Simulation summary

| Crystal | Space group | Case | Functional | Result | measured |
|---|---|---|---|---|---|
| K₃Ta₂AsO₉ | #164 | - | BLYP | m_e* 0.49 mₑ | - |
| V₂B₃ | #63 | biaxial ε_∥ = +2%, (001) plane | r2SCAN | volume 8.5 Å^3/atom | unstrained V2B3 (Cmcm): volume 8.41 Å³/atom (diffraction) |
| LiMgTlO₃ | #44 | - | LDA | hole effective mass m_h* harmonically averaged over directions 1.536 mₑ | - |
| CsAgHfF₆ | #149 | - | HSE06 | lowest optical phonon frequency at Γ (imaginary shown as negative) 33.75 cm^-1 | - |